Computed values

formula, symmetry, system, theory, remark, atomic volume [Å³/atom], expt.
InAl3PAs3, "Pmm2, no. 25", -, hybrid DFT (HSE06), -, 23.5, -
UFe4Si4, "I4/m, no. 87", +2.4% isotropic strain within the (001) plane, DFT (r2SCAN), not the ground state; doubtful, 14.7, -
Rb3ReO4, Imm2, -1.2% uniaxial strain along [001], AM05, -, 22.6, -
TlGaTe2, Ama2, -, DFT (r2SCAN), -, 40.9, TlGaTe2 (I4/mcm): volume = 30.48 Å³/atom (diffraction)
germanium oxide (GeO2), "I41/amd, no. 141", -, DFT-PBEsol, -, 10.5, GeO2 (P42/mnm): volume = 9.20 Å³/atom (diffraction)
uranium dialuminide (UAl2), "Fd-3m, no. 227", -, hybrid DFT (HSE06), doubtful, 19.4, -
La2IrO5, "I4/m, no. 87", +1.6% isotropic strain within the (100) plane, MACE-MPA-0 (machine-learned potential), -, 15.5, -
Sr3NiO4, "Pm-3m, no. 221", -, DFT-PBEsol, not the ground state, 15.1, -
alpha-AgGaO2, R-3m, +1.6% uniaxial strain along [0001], CHGNet 0.3.0 (machine-learned potential), -, 12.6, "unstrained AgGaO2 (Pna21): volume = 13.59 Å³/atom (293 K, diffraction)"
NaSeO4, "P-1, no. 2", -, MACE-MPA-0+D3(BJ) (machine-learned potential), -, 14.4, -
Sc3AlIn2F14, "Imm2, no. 44", -, PET-MAD-S 1.6 (machine-learned potential), -, 13.5, -
FeNi3S4, P-43m, -, DFT-PBEsol, -, 16.0, -
Ru2As3P, "Pm, no. 6", -1.2% isotropic strain within the (001) plane, hybrid DFT (HSE06), -, 15.6, -
Sc3RuCoAl3Ga, "Pm, no. 6", "Pm ordered phase, 33% dissimilar pairs", DFT-PBEsol, -, 16.4, -
Mg2LaNbO6, "C2/m, no. 12", -, MACE-MPA-0 (machine-learned potential), -, 13.9, -
Hf3Cr2In3, Immm, -, DFT-PBEsol, not the ground state, 18.7, -